Simulation summary

CuTaS3 in Pnma, tungsten substitutional on tantalum (W(Ta)), 1 in 8; AM05 (remark: doubtful: it includes the strain energy of another functional's geometry); substitution energy 1.85 eV
hcp Co (0001) in P6_3/mmc, 9.9 Å film; PET-OMat-S (machine-learned potential); surface energy 2.11 J/m2; vs experimental value: Co (β (HCP), P63/mmc): mean surface energy 2.1 J/m²
LiGeSi (11-20) in R3m, 5.8 Å film; r2SCAN+D3(BJ)-ATM; work function 4.11 eV
TiSe2, Zr substituting for Ti in a sheet, 1 in 12; r2SCAN; density of states within about 0.4 eV of the Fermi level 0.191 states/eV per atom
rock-salt ZrN (001) in Fm-3m, 13.8 Å film; PBEsol; density of states within about 0.2 eV of the Fermi level 0.304 states/eV per atom
PdAuSn8 (010) in C222, 5.8 Å film; PBEsol; mean distance to the nearest neighbour 2.752 Å; distance between the film's outermost nuclei 2.755 Å; shortest distance between two atoms 2.743 Å
AuCuSn2 in P-3m1; PBEsol; density of states within about 0.2 eV of the Fermi level 0.325 states/eV per atom; mean Fermi velocity 11.52 10⁵ m/s
AlIn3 in Pm-3m; MACE-MPA-0 (machine-learned potential); volume 24.6 Å³/atom
Hf3Zr3C2N4 in Pm; revTPSS (remark: doubtful: it includes the strain energy of another functional's geometry); energy of mixing from Hf3CN2 and Zr3CN2 in the P21/m structure 4.772 meV/atom
Se in Pm-3m, S substituting for Se, 1 in 64; optB88-vdW (remark: doubtful: it includes the strain energy of another functional's geometry); substitution energy 0.24 eV
ZrCuSiP (100) in P4/nmm, 5.3 Å film; PBE+rVV10L; density of states within about 0.2 eV of the Fermi level 0.695 states/eV per atom
α-PbO2-type GeO2 in Pbcn; PBE; lattice constant a 4.375 Å; lattice constant b 5.411 Å; lattice constant c 4.840 Å; density 6.064 g/cm³; mean distance to the nearest neighbour 1.899 Å; shortest distance between two atoms 1.899 Å; vs experimental value: GeO2 (phase not stated): density 4.25 g/cm³
LiCuClBr (11-20) in P3m1, 9.7 Å film; PBEsol; ionization energy 5.19 eV
AlCu, (11-20)-oriented film, about 8 Å thick; PBEsol; work function 4.18 eV
MgZnO2 (001) in I4_1/amd, 6.5 Å film; LDA; electron affinity 3.84 eV
Ge2Si3 in Imm2, gallium substitutional on germanium (Ga(Ge)) (site 2 of 4), 1 in 12; PBEsol (remark: doubtful); substitution energy 0.53 eV
face-centered cubic Au; rSCAN; density of states within about 0.2 eV of the Fermi level 0.261 states/eV per atom; mean Fermi velocity 14.53 10⁵ m/s
Ge2Sb2Te5 (010) in Cm, 6.0 Å film; PBEsol; surface energy 0.16 J/m2
B2 CsI (110), 9.6 Å film; PBE; calculated smallest direct gap 3.402 eV; vs experimental value: bulk CsI (Pm-3m): band gap 6.4 eV (host lattice of activated phosphor)
CdSnSb2 in P3m1; PET-OMat-S (machine-learned potential); lowest optical phonon at the zone centre (negative if imaginary) 24.23 cm⁻¹
HfZrSe2Te2 in P2/m; PBE+D3(BJ); lowest optical phonon at the zone centre (negative if imaginary) 60.74 cm⁻¹
InAs in Pa-3, (001) surface, 11.3 Å film; HSE03; electron affinity 4.29 eV; vs experimental value: InAs (F-43m): electron affinity 4.9 eV
CoNiSi4 in R-3m; PBE; volume 13.1 Å³/atom
C in R-3m, As substituting for C, under +0.5% of biaxial strain in the (111) plane, 1 in 32; PBEsol; substitution energy 9.60 eV
In2GaSb3 (100) in I-4m2, 9.2 Å film; r2SCAN (remark: doubtful: it includes the strain energy of another functional's geometry); surface energy 0.45 J/m2
ReWS3Se in P3m1; LDA (remark: doubtful: the average over energy may be far from the value at the Fermi level itself, and can even change the other way); density of states within about 0.4 eV of the Fermi level 0.472 states/eV per atom
ScInGa2O6 in R3, neutral vacant gallium site (Va(Ga)) (site 2 of 2), 40-atom cell, from the pure elements; SCAN (remark: doubtful: it includes the strain energy of another functional's geometry); formation energy 9.22 eV
In3Al3Sb4As2 in Cm; MACE-MPA-0+D3(BJ) (machine-learned potential); transverse speed of sound in a polycrystal 2.068 km/s; elastic Debye temperature 223.5 K
hcp Al; r2SCAN; density of states within about 0.2 eV of the Fermi level 0.381 states/eV per atom; mean Fermi velocity 15.34 10⁵ m/s
InGaSe2 in P-3m1; PBE+D3(BJ); calculated widest gap near the Fermi level 0.452 eV; calculated gap between filled and empty levels 0.452 eV
V2WTa3C6 in P-6; PET-OMAD-S (machine-learned potential); shear modulus (Hill average) 123.8 GPa; Young's modulus (Hill average) 322.4 GPa; elastic constant C11 396.9 GPa; elastic constant C12 217.7 GPa; elastic constant C13 148.8 GPa; elastic constant C33 633.9 GPa
TiNbCN in P3m1; SCAN; density of states within about 0.4 eV of the Fermi level 0.265 states/eV per atom